* hexagonal close-packed rhenium, under 2.5 GPa: DFT-r2SCAN ρλ product along [001] 4.551 10⁻¹⁶ Ω m²
* cubic strontium chloride, under 1.5 GPa: DFT-PBE atomic volume 27.8 Å³/atom [expt.: SrCl2 (Fm-3m) at ambient pressure: volume = 28.23 Å³/atom (diffraction)]